DFT results

crystal	space group	system	functional	remark	result	experiment
Cu₂TeBr₆	R3̄	-	PBEsol+D3(BJ)	-	theoretical band gap 1.3 eV	-
Ag₂GaBO₄	I4̄	-	MACE-MPA-0+D3(BJ) (machine-learned potential)	without LO-TO splitting	highest zone-center phonon frequency 839 cm⁻¹	-
ordered CdS₀.₂Se₀.₈	R3m	-	MGGAC	-	hole mass (harmonic mean over directions) 0.389 m_e	-
Ba₂SrGa₃	P1̄	-	r²SCAN	-	volume 38 Å³ per atom	-
cesium hexafluoroosmate(V)	R3̄	-	GW (G0W0@HSE06)	-	theoretical band gap 6.6 eV	-
Pb2GeSi2	R-3m	on the lattice of Sn2GeSi2	GGA-PBEsol	doubtful: a control may not isolate what it is meant to, or may not be quite as described	density of states within about 0.2 eV of the Fermi level 0.328 states/eV per atom	-
WV₃N₄	P3m1	-	optB88-vdW	-	density of states within about 0.2 eV of the Fermi level 0.615 states/eV per atom	-
MgPb₃SnTe₅	R3m	-	HSE06	-	volume 32 Å³ per atom	-
AlInGa4P2Sb4	Cm	-	LDA	doubtful: it includes the strain energy of another functional's geometry	energy of mixing from InGa2PSb2 and AlGa2PSb2 in the P3m1 structure 0.424 meV/atom	-
CN	Pnnm	+1% uniaxial strain along [010]	r²SCAN	without LO-TO splitting	highest zone-center phonon frequency 1345 cm⁻¹	unstrained CN (Pbca): highest zone-centre phonon 2340 cm⁻¹ (20 K, Raman spectroscopy)
Ga2AlP3	P3m1	+2% biaxial strain in the (0001) plane, other dimensions held	GFN1-xTB (tight binding)	-	energy relative to the unstrained cell 8.959 meV/atom; mean in-plane stress, positive in tension 3.091 GPa	-
SrB2PtO6	R-3	+1% biaxial strain in the (11-20) plane	PET-MAD-S 1.6 (machine-learned potential)	-	volume 12 Å³ per atom	-
CoIrGe₂	Pmn2₁	-2% uniaxial strain along [010]	r²SCAN	-	lattice constant a 3.541 Å; lattice constant b 5.287 Å; lattice constant c 6.177 Å; density 11.38 g/cm³; mean distance to the nearest neighbour 2.402 Å; shortest distance from Ir to its first shell of neighbours 2.407 Å	-
Cu₃CdZn₂S₆	P3m1	-	PBEsol+DMFT	-	theoretical band gap 0.0 eV	-
Ga3SiCN3	Pm	-	GGA-PBEsol	-	lowest optical phonon at the zone centre (negative if imaginary) 141.4 cm⁻¹; mean electronic relative permittivity 6.072; long-wavelength refractive index (mean over directions) 2.464	-
La₂PdZn₂	C2/m	-	PET-OMAD-S (machine-learned potential)	-	highest zone-centre vibration of the computed cell 252.2 cm⁻¹	-
KNbO3	P4mm	-4.5% uniaxial strain along [001]	LDA	without LO-TO splitting	highest zone-center phonon frequency 638 cm⁻¹	unstrained KNbO3 (orthorhombic perovskite, Amm2): highest zone-centre phonon 602 cm⁻¹ (ceramic, 300 K, Raman scattering)
ordered In₀.₇₅Ga₀.₂₅P₀.₇₅As₀.₂₅	Pm	-	r²SCAN	-	volume 25 Å³ per atom	-
ordered FrBa₀.₅Sr₀.₅F₃	Fm3̄m	-2% biaxial strain in the (111) plane	HISS	-	theoretical band gap 8.3 eV	-
ThOsH₆	R3̄m	+2% biaxial strain in the (10-10) plane	r²SCAN	-	energy relative to the unstrained cell 4.427 meV/atom; mean in-plane stress, positive in tension 3.954 GPa	-
ordered MoGe₀.₅Si₁.₅	Cm	-	MACE-MPA-0 (machine-learned potential)	-	shear modulus (Hill average) 163.8 GPa; Young's modulus (Hill average) 395.2 GPa; Poisson's ratio (Hill average) 0.207; longitudinal speed of sound in a polycrystal 8.010 km/s; transverse speed of sound in a polycrystal 4.871 km/s; elastic Debye temperature 665.0 K	-
Cd₃HgZn₂Se₆	Cm	-	optPBE-vdW	-	theoretical band gap 0.2 eV	-
calcium perrhenate	P3̄m1	-	PET-OMat-S+D3(BJ) (machine-learned potential)	-	bulk modulus 24 GPa	-
B₂AsN	P4̄m2	-	rev-vdW-DF2	-	energy of mixing from BN and BAs in the F-43m structure 711.0 meV/atom	-